Calculated properties

We ran r²SCAN+rVV10 on Zn(C2H7ON4)(PO4) (space group P21/c) and found that its shear modulus μ is 16 GPa and its E-modulus is 42 GPa.
When MgY2Te (space group Cmcm, #63) is calculated with r²SCAN+rVV10, the shear modulus μ is 29 GPa and the E-modulus is 73 GPa.
When scheelite-type TcAgO4 is calculated with r²SCAN+rVV10, the shear modulus μ is 17 GPa and the E-modulus is 47 GPa.
When Pt4Ni3 (space group R3, #146) is calculated with DFT-PBEsol, the shear modulus μ is 87 GPa and the E-modulus is 234 GPa.
When Zr2Y2N3 (space group C2/m, #12) is calculated with DFT-PBEsol, the shear modulus μ is 106 GPa and the E-modulus is 261 GPa.
We ran DFT-r2SCAN on Zr8Ge7TcO32 (space group C2) and found that its shear modulus μ is 93 GPa and its E-modulus is 245 GPa.
When calcite-type MnCO3 is calculated with r²SCAN+U+rVV10, the shear modulus μ is 48 GPa and the E-modulus is 127 GPa.
We ran DFT-r2SCAN on Ag32HfSc31 (space group Im-3m, #229) and found that its shear modulus μ is 33 GPa and its E-modulus is 89 GPa.
When Rh2Mn4As3 (space group Amm2, #38) is calculated with DFT-r2SCAN, the shear modulus μ is 46 GPa and the E-modulus is 122 GPa.
When Ti4GeSi7 (space group P-1) is calculated with r²SCAN+rVV10, the shear modulus μ is 113 GPa and the E-modulus is 265 GPa.
We ran DFT-r2SCAN on Zr32CuTe31 (space group Cm, #8) and found that its shear modulus μ is 47 GPa and its E-modulus is 119 GPa.
When Ga6Sr4O12Te (space group I-43m, #217) is calculated with DFT-r2SCAN, the shear modulus μ is 23 GPa and the E-modulus is 63 GPa.
We ran r²SCAN+rVV10 on Sr2YSbO6 (space group P21/c) and found that its shear modulus μ is 79 GPa and its E-modulus is 201 GPa.
We ran DFT-r2SCAN on Tc3Mo2Ti3 (space group Immm, #71) and found that its shear modulus μ is 108 GPa and its E-modulus is 279 GPa.
When CaYIn (space group P63/mmc) is calculated with DFT-r2SCAN, the shear modulus μ is 32 GPa and the E-modulus is 79 GPa.
When VCu3TeS3 (space group R3m, #160) is calculated with DFT-r2SCAN, the shear modulus μ is 27 GPa and the E-modulus is 68 GPa.
We ran DFT-r2SCAN on B2 RhMg and found that its shear modulus μ is 66 GPa and its E-modulus is 170 GPa.
We ran r²SCAN+rVV10 on SnCu3 (space group P63/mmc, #194) and found that its shear modulus μ is 49 GPa and its E-modulus is 131 GPa. Measurements on SnCu3 (Cmcm) find a Young's modulus of 108.3 GPa (polycrystal, static compression test). Measurements on SnCu3 (Pmmn) find a shear modulus of 41.69 GPa (293 K, from Young's modulus and Poisson's ratio measured in compression).
When Al4ZrC4 (space group P-3m1, #164) is calculated with DFT-PBEsol, the shear modulus μ is 120 GPa and the E-modulus is 296 GPa.
When In3Te2Se2 (space group R-3m, #166) is calculated with r²SCAN+rVV10, the shear modulus μ is 16 GPa and the E-modulus is 43 GPa.
When wurtzite-derived MoZn3N4 is calculated with r²SCAN+rVV10, the shear modulus μ is 63 GPa and the E-modulus is 168 GPa.
We ran r²SCAN+U on Mg3HgFe4P16O48 (space group P2) and found that its shear modulus μ is 37 GPa and its E-modulus is 93 GPa.
We ran r²SCAN+rVV10 on La5Ge2Bi2 (space group Cmce, #64) and found that its shear modulus μ is 16 GPa and its E-modulus is 42 GPa.
When Cd3(AsO4)2 (space group P21/c) is calculated with r²SCAN+rVV10, the shear modulus μ is 27 GPa and the E-modulus is 71 GPa.
We ran DFT-r2SCAN on Y2SiP (space group Cmcm, #63) and found that its shear modulus μ is 60 GPa and its E-modulus is 147 GPa.
We ran r²SCAN+U on FeNiSiO4 (space group Pnma, #62) and found that its shear modulus μ is 56 GPa and its E-modulus is 150 GPa.
When KC8 (space group Fddd) is calculated with DFT-r2SCAN, the shear modulus μ is 79 GPa and the E-modulus is 191 GPa.
When Mo5Ta7 (space group Cmmm, #65) is calculated with DFT-r2SCAN, the shear modulus μ is 75 GPa and the E-modulus is 203 GPa.
We ran DFT-PBEsol on Fe2YSi2 (space group I4/mmm, #139) and found that its shear modulus μ is 88 GPa and its E-modulus is 221 GPa.
We ran DFT-r2SCAN on Rb2Sn3O7 (space group P-1) and found that its shear modulus μ is 21 GPa and its E-modulus is 58 GPa.
When CoTi2Zr (space group P4/mmm, #123) is calculated with DFT-r2SCAN, the shear modulus μ is 62 GPa and the E-modulus is 158 GPa.
We ran r²SCAN+D4 on Mo7SiS16 (space group Cm, #8) and found that its shear modulus μ is 35 GPa and its E-modulus is 87 GPa.